| Crystal | Space group | Case | observed | Theory | Remark | Result |
|---|---|---|---|---|---|---|
| 2H-Ag | - | +1% uniaxial strain along [1-100] | - | DFT (PBEsol) | doubtful | strain energy per atom 0.478 meV per atom |
| BeAlNi₂ | #225 | - | - | DFT (PBE) | - | bulk elastic modulus 167 GPa |
| Hf₂CO | #166 | - | - | DFT (PBE) | - | DOS near EF (about ±0.2 eV) 0.261 states/eV per atom; avg. Fermi velocity vF 7.191 10⁵ m/s |
| K2CuBr4 | P4/mmm | - | - | DFT (PBEsol) | - | bulk elastic modulus 11 GPa |
| WHfC2 | P-6m2 | - | - | r2SCAN meta-GGA | - | basal-plane resistivity scaling figure of merit (ρ0λ) 14.69 10⁻¹⁶ Ω m²; ρλ product along [001] 7.235 10⁻¹⁶ Ω m² |
| hexagonal ReB2 | P63/mmc | +0.5% uniaxial strain along [0001] | unstrained ReB2 (P63/mmc): volume = 9.08 Å³/atom (diffraction) | DFT (PBE) | - | mean atomic volume 9.2 Å^3/atom |
| ordered Ga₀.₅Al₀.₅N | #160 | - | - | PBE0@PBE | - | calculated lowest direct band-gap energy E_dir 4.665 eV |
| antifluorite K₂Se | - | - | volume = 37.69 Å³/atom (diffraction) | PET-OMat-S (machine-learned potential) | - | mean atomic volume 38.9 Å^3/atom |